First-principles data

[GGA-PBE] BiIn3O6 (R3), +2.4% biaxial strain in the (11-20) plane, other dimensions held: energy relative to the unstrained cell = 12.87 meV/atom, mean in-plane stress, positive in tension = 6.139 GPa
[r2SCAN meta-GGA] LaIn3 (P4/mmm), fixed Li3La cell: elastic constant C44 = 15.32 GPa, Poisson's ratio (Hill average) = 0.292, longitudinal speed of sound in a polycrystal = 3.275 km/s, transverse speed of sound in a polycrystal = 1.775 km/s, elastic Debye temperature = 194.6 K [experimental value: unstrained LaIn3 (Pm-3m): Debye temperature 168.5 K (calorimetric, from lattice specific heat above 20 K)]
[DFT-LDA] CuSr2O4 (I4/mmm), uniaxially strained by -3% along [001]: calculated band gap = 0.0 eV
[PET-OMat-S (machine-learned potential)] Sn2PtPd5 (Pmm2), at 2.5 GPa: volume = 16 Å³ per atom
[PBE0] zinc-blende CdSe (F-43m), +1% uniaxial strain along [110], other dimensions held: calculated smallest direct gap = 2.002 eV [experimental value: unstrained CdSe (zincblende, F-43m): band gap 1.7 eV (300 K)]
[PET-OMAD-S (machine-learned potential)] CsRbW4O12 (F-43m): volume = 15 Å³ per atom
[EAM (force field)] CoCuNi (P3m1) (remark: without LO-TO splitting): highest zone-center phonon frequency = 271 cm⁻¹
[GGA-PBE] Au: volume = 18 Å³ per atom [experimental value: volume 16.88 Å³/atom (293 K, diffraction)]
[AM05] Ti3C2Si (P63/mmc) (remark: doubtful: it includes the strain energy of another functional's geometry): formation energy = -0.9 eV per atom
[HSE03] PtHfS4 (P2/m): calculated band gap = 1.2 eV
[r2SCAN meta-GGA] Pd2BaP2 (P4/mmm): density of states within about 0.2 eV of the Fermi level = 0.234 states/eV per atom
[GGA-PBE] TaGe2 (P6222), under biaxial strain of -3% in the (10-10) plane: density of states within about 0.2 eV of the Fermi level = 0.349 states/eV per atom, energy relative to the unstrained cell = 37.44 meV/atom, mean in-plane stress, positive in tension = -12.62 GPa